Calculated properties

compound, symmetry, case, functional, remark, result, lab value
mullite-type YMn2O5, -, (101) facet, r²SCAN, -, surface energy σ 1.55 J/m², -
palladium boride Pd13B2, No. 2, (-132) facet, r²SCAN, -, electron work function 4.73 eV, -
calcium vanadium oxide CaV2O6, No. 12, -, HSE06, -, calculated band gap E_g 4.10 eV, -
Cd2SnSiAs4, I-4, -, "r2SCAN+rVV10, quasi-harmonic to first order", -, "α_V/3 at 300 K (r2SCAN) 5.2 ppm/°C; mean α_L (r²SCAN, 300–1000 K) 5.7 ppm/°C; average Grüneisen parameter at 300 K (r2SCAN) 0.66; thermal pressure coefficient αK_T at 300 K calculated with r²SCAN 0.99 MPa/K; coefficient of thermal expansion α_a in the a direction at 300 K calculated with r2SCAN 6.9 ppm/°C; linear thermal expansion coefficient along the b axis at 300 K (r2SCAN) 6.9 ppm/°C", -
scandium chromium oxide ScCrO3, No. 148, -, r²SCAN, -, site magnetic moment (max.) 2.41 μB; saturation magnetization 0.00 T; energetic preference for ferromagnetism over the lowest-lying alternative ordering -20 meV per magnetic atom, "ScCrO3 (Pnma): ordered moment = 2.7 μB (for Cr, 1.5 K, neutron powder diffraction)"
indium bismuth telluride In2BiTe, No. 164, (0001) facet, r²SCAN, -, electron work function 4.67 eV, -
Ti4ZnAl11 intermetallic, No. 99, -, r²SCAN, -, B_0 115 GPa, -
Ti4GeSi3, No. 11, carbon interstitial defect, r²SCAN, -, E_bind (single C interstitial) -1.61 eV; volume change on inserting one C atom 4.8 Å3; net cell magnetic moment change ΔM for one added C atom 0.00 μB, -
thallium iron selenide TlFeSe2, No. 12, -, r²SCAN, -, mass density 6.38 g/cm^3; decomposition energy ΔE_d (compound minus competing phases) -68 meV atom⁻¹; atomization energy per atom 3.44 eV atom⁻¹, -
LiZrPd6, Fm-3m, -, r²SCAN, -, calculated band gap E_g 0.00 eV, -
tin oxide Sn2O3, No. 148, -, G0W0@r2SCAN (with r2SCAN's spin-orbit coupling added), -, "calculated minimum direct band gap (G0W0+SOC) 4.25 eV; calculated E_g,dir − E_g (G0W0+SOC) 0.25 eV", -
tantalum niobium carbide Ta2NbC2, No. 15, -, r²SCAN, -, B_0 255 GPa, -
BaVSi3O9, Cc, -, r2SCAN+U, the magnetic order is undecided, site magnetic moment (max.) 0.80 μB; saturation magnetization 0.06 T; energetic preference for ferromagnetism over the lowest-lying alternative ordering 0.1 meV per magnetic atom, -
molybdenum carbide Mo5C2, No. 15, boron interstitial defect, r²SCAN, -, E_bind (single B interstitial) 0.49 eV; volume change on inserting one B atom 6.7 Å3; net cell magnetic moment change ΔM for one added B atom 0.00 μB, -
MgCd3Te4, P-43m, interstitial Fe, r2SCAN+rVV10, -, E_bind (single Fe interstitial) -3.29 eV; volume change on inserting one Fe atom 19.9 Å3; net cell magnetic moment change ΔM for one added Fe atom 2.59 μB, -
zirconium germanide Zr2Ge, No. 140, -, RPBE, -, adsorption energy of atomic hydrogen at the GGA-RPBE level -0.916 eV, -
YPd2Ga intermetallic, No. 62, (201) facet, r²SCAN, -, electron work function 3.75 eV, -
CuAlTeS, No. 24, -, r2SCAN+rVV10, -, calculated band gap E_g 1.14 eV, -
potassium calcium fluoride KCaF3, No. 221, -, r²SCAN, -, magnetization M 0.00 μB/atom, -
TaSb3O7, No. 20, -, HSE06, -, E_f -1.66 eV atom⁻¹, -
iridium vanadium oxide IrVO5, No. 15, -, r2SCANh, -, calculated band gap E_g 0.91 eV, -
TiNb3Ni12 intermetallic, No. 25, "(102) facet, nonmagnetic calculation", r²SCAN, -, surface energy σ 2.54 J/m², -
scandium osmium oxide Sc3OsO, No. 63, -, r²SCAN, -, E_f -1.53 eV atom⁻¹, -
olivine Lu2ZnS4, -, -, r²SCAN, -, r2SCAN high-frequency relative permittivity 5.61, -
bismuth scandium sulfide BiScS3, No. 161, -, r2SCAN+rVV10, -, formation energy E_f of the most favorable swap defect between two different elements 0.53 eV, -
copper gold germanide Cu6AuGe, No. 187, -, r2SCAN+rVV10, -, crystal elongation from the Wulff construction 1.1; flatness of the equilibrium crystal shape 1; percentage area of the main crystallographic form in the equilibrium habit 42 %; average surface energy γ_avg of the Wulff particle 1.53 J/m²; formation energy of a 5-nanometer particle 0.138 eV atom⁻¹; Wulff crystal sphericity 0.95, -
scandium aluminum oxide Sc3AlO6, No. 148, -, r²SCAN, -, energy of the self-trapped hole level above the valence band maximum 1.48 eV; E_ST (hole) 0.461 eV, -
yttrium hafnium nitride YHf2N3, No. 194, (10-10) facet, r²SCAN, -, electron work function 2.35 eV, -
hafnium zirconium oxide HfZrO4, No. 65, -, HSEsol, -, calculated band gap E_g 5.35 eV, -
Y15GaZr16O56, R-3m, -, r²SCAN, -, magnetization M 0.00 μB/atom, -
NbAl intermetallic, No. 65, "(111) facet, slab: large", r²SCAN, -, H adsorption energy (r2SCAN) -0.829 eV, -
Al3BC3, P63/mmc, neutral Al vacancy, r²SCAN, -, change in total cell magnetization due to one vacancy 0.00 μB, -